{"formula": "ordered CaSn0.5Si0.5O2I0.5Br0.5", "sg": "P-1, triclinic", "xc": "r2SCAN+rVV10", "density [g/cm3]": 3.94, "formation energy with respect to competing phases [meV atom⁻¹]": 31, "cohesive energy of the solid [eV per atom]": 5.26}
{"formula": "HfTi3B4C2", "sg": "R3m", "xc": "r2SCAN", "cell volume per atom [Å³ per atom]": 9.6}
{"formula": "Ba2SrAl6Si2O16(11-1) slab", "sg": "C2, monoclinic", "xc": "r2SCAN", "E_surf [J/m^2]": 1.27}
{"formula": "CdGeAs2", "sg": "Pna21, orthorhombic", "experiment": "CdGeAs2 (I-42d): shear modulus 29.5 GPa, Young's modulus 76 GPa", "xc": "r2SCAN+rVV10", "shear modulus μ [GPa]": 31, "tensile modulus [GPa]": 79}
{"formula": "LaAc3Al4O12", "sg": "P4/mmm, tetragonal", "xc": "HSE06", "cell volume per atom [Å³ per atom]": 11.2}
{"formula": "K2Se5", "sg": "P212121, orthorhombic", "xc": "r2SCAN+rVV10", "calculated Kane energy at the minimum direct band gap [eV]": 0.00, "calculated optical absorption edge minus bandgap [eV]": 0.16}
{"formula": "ScHf7Os8", "sg": "Pm-3m", "xc": "r2SCAN", "formation energy per atom [eV per atom]": -0.76}
{"formula": "WC-type TaAs", "xc": "r2SCAN+rVV10", "shear modulus μ [GPa]": 116, "tensile modulus [GPa]": 290}
{"formula": "CuZnVO4", "sg": "R3, rhombohedral", "xc": "r2SCAN+U", "total magnetic moment per atom [μ_B/atom]": 0.00}
{"formula": "Lu2CrTh3O12", "sg": "Cmme, orthorhombic", "case": "temperature: 300", "xc": "Boltzmann equation in r2SCAN", "mean κ_lat at T = 300 K obtained by solving the phonon Boltzmann equation with r2SCAN force constants [W/m-K]": 5.46, "lowest directional κ_L at 300 K (r2SCAN) [W/m-K]": 2.41, "lattice thermal conductivity anisotropy κ_max/κ_min at 300 K (r2SCAN)": 3, "mean phonon Γ/ω (r2SCAN, 300 K) [%]": 2.8, "wave-like tunneling fraction of the lattice thermal conductivity at 300 K from the Boltzmann transport equation with r2SCAN [%]": 12.89}
{"formula": "Mg2AlSbN4", "sg": "Pmn21, orthorhombic", "case": "temperature: 300", "xc": "r2SCAN", "phonon thermal conductivity κ_ph in the direction where it is highest, from the Boltzmann equation with r2SCAN at 300 K [W/m-K]": 61.36, "κ_L (avg., isotopically pure, 300 K, r2SCAN-BTE) [W/m-K]": 58.55, "four-phonon scattering rate of heat-carrying phonons normalized to their total rate at 300 K (Boltzmann equation, r2SCAN functional) [%]": 1.9, "phonon mean free path at 50% cumulative lattice thermal conductivity at 300 K (BTE, r2SCAN) [nm]": 379.2, "aa component of the lattice thermal conductivity tensor at 300 K (BTE with r2SCAN force constants) [W/m-K]": 61.36, "b-axis lattice thermal conductivity at 300 K from the Boltzmann transport equation with r2SCAN [W/m-K]": 47.14}
{"formula": "Mg2InH", "sg": "P4/nmm, tetragonal", "case": "spin-orbit: if heavy", "xc": "r2SCAN", "electrical resistivity of a square nanowire 8 nm wide at 300 K (r2SCAN, with any SOC correction) [μΩ-cm]": 14.2}